Hf3TiAl2C2 (#164) was studied in GGA-PBE, where its volume equals 16 Å³ per atom.
Within HSE06, Cu2InGaO4 (#164) (-1.2% [1-100] uniaxial strain) is found to have a calculated smallest direct gap of 3.015 eV.
CsScF4 (#119) was studied in SCAN, where its calculated band gap equals 7.2 eV.
Within GGA-PBEsol, WNi (P4/mmm) is found to have a lattice constant a of 2.652 Å, a lattice constant c of 3.688 Å, a density of 15.53 g/cm³, a mean distance to the nearest neighbour of 2.630 Å, a shortest distance from W to its first shell of neighbours of 2.630 Å and a longest distance from W to its first shell of neighbours of 2.652 Å.
AuCNS (#186) was studied in PET-MAD-S 1.6 (machine-learned potential), where its volume equals 21 Å³ per atom.
Within PET-OMat-S (machine-learned potential), CsPbBr2I (#74) (Imma ordering) is found to have an energy of formation of -1.3 eV per atom.
Cs3HBr2 (#187) was studied in LDA (remark: without LO-TO splitting), where its top optical phonon equals 569 cm⁻¹.
CdMnSSe (#8) was studied in GGA-PBE, where its calculated band gap equals 0.3 eV.
Within RPBE, CeZr (R-3m) (+1.5% biaxial strain in the (0001) plane, other dimensions held) is found to have a density of states within about 0.2 eV of the Fermi level of 2.360 states/eV per atom and a mean Fermi velocity of 2.677 10⁵ m/s.
ordered In0.5Al1.5O3 (#8) was studied in GGA-PBE, where its calculated smallest direct gap equals 3.438 eV.
cubic Ba2BiTaO6 (#225) was studied in GGA-PBEsol, where its calculated smallest direct gap equals 2.567 eV. In experiments on Ba2BiTaO6 (R-3), the band gap is 3.2 eV (film, 40 nm, optical absorption).
Al4GeSiS10 (Pmn21) was studied in GGA-PBE, where its longest distance from Al to its first shell of neighbours equals 2.594 Å.
CaHfRu4Ge4 (#12) (under +2.4% shear between [001] and [010]) was studied in MACE-MPA-0 (machine-learned potential), where its energy relative to the unstrained cell equals 2.691 meV/atom and its shear stress equals 2.026 GPa.
Within LDA, CoPSe3 (#148) is found to have a density of states within about 0.2 eV of the Fermi level of 0.357 states/eV per atom.
Within GGA-PBEsol, Ti2NbVO8 (Cmm2) (at 3 GPa) is found to have a lattice constant a of 6.499 Å, a lattice constant b of 6.529 Å, a lattice constant c of 5.901 Å, a density of 4.876 g/cm³, a mean distance to the nearest neighbour of 1.944 Å and a shortest distance from Nb to its first shell of neighbours of 1.964 Å.
Within GGA-PBE, Pr2Mn3Sn5 (#72) is found to have an energy of formation of -0.2 eV per atom.